First-principles data

gallium monophosphide / PET-OMat-S (machine-learned potential) / cell volume per atom: 21 Å³/atom [experiment: volume = 20.24 Å³/atom (diffraction)]
Pb₃Zn₂S₃Se₂ (space group Cm) / PET-OMat-S (machine-learned potential) (remark: without LO-TO splitting) / maximum zone-center phonon frequency (no LO-TO splitting): 312 cm^-1
BaSrMnWO6 (space group F-43m), at 16 GPa / PBEsol / total magnetic moment per atom: 0.1 μ_B/atom
ordered Cd₀.₅Zn₀.₅Te (space group R3m), +1% biaxial strain in the (0001) plane / PET-OMat-S (machine-learned potential) / cell volume per atom: 33 Å³/atom
Zn4Te2SSe (space group P1) / PET-OMat-S (machine-learned potential) / modulus of rigidity (Hill average): 24.48 GPa / Young's modulus (Voigt–Reuss–Hill average): 63.24 GPa / highest Γ-point phonon frequency of the simulation cell: 259.8 cm^-1 / ΔE relative to the Amm2 configuration: -1.915 meV atom⁻¹ / Voigt-Reuss-Hill Poisson ratio ν_VRH: 0.291 / longitudinal sound speed in the polycrystalline material: 4.042 km s⁻¹
Sc2AlN3 (space group Immm) / PBE / cell volume per atom: 11 Å³/atom
AgInSn₂ (space group P6̄m2) / PET-OMat-S (machine-learned potential) / cell volume per atom: 27 Å³/atom
MnPtNi₂ (space group Pmm2), -1% biaxial strain in the (001) plane / PBEsol / calculated bandgap energy: 0.0 eV